DFT results

Formula & Space group & Case & observed & Functional & Remark & Result \\
\hline
PtAlTe & P21/c & (100) surface, slab: large & - & the study of adsorption in HSE06+D4 (starting from r2SCAN+rVV10's structures) & - & energy of adsorption of CO from the D4-corrected HSE06 hybrid functional -1.26 eV \\
tetragonal Ni2La4O9 & P4_2/nnm, tetragonal & - & - & r2SCAN+U & - & calculated density 7.08 g/cm³; decomposition energy (negative if stable) 89 meV atom⁻¹; DOS at the Fermi level 0.10 per eV per atom \\
triclinic Cu31LaCa16O64 & P-1, triclinic & - & - & r2SCAN+U & - & volume per atom 11.1 Å^3/atom \\
orthorhombic CoAl (cobalt aluminide) & Imma, orthorhombic & (112) face & - & DFT-r2SCAN & - & surface energy σ 2.03 J/m^2 \\
rhombohedral V2Mn13O30 & R-3, rhombohedral & - & - & r2SCAN+U+rVV10 & the magnetic order is undecided & magnetization M 0.91 Bohr magnetons per atom \\
cristobalite-type boron phosphate & - & - & bulk modulus = 56 GPa (powder, high-pressure X-ray diffraction) & DFT-r2SCAN & - & bulk modulus 64 GPa \\
cubic Al2PbSr3Sb2O12 & Pn-3m, cubic & - & - & DFT-r2SCAN & - & elastic shear modulus 113 GPa; Young's modulus (Y) 279 GPa \\
Sc2Ru3RhAl4 & Amm2 & (001) surface & - & RPBE & on the second side of (001), next to Al and Ru & RPBE activation energy for H2 dissociation from the gas phase 0.87 eV; transition-state energy E_TS for dissociative adsorption of H2 with the RPBE functional 0.87 eV; RPBE energy of H2 fragments coadsorbed on neighboring sites -0.17 eV \\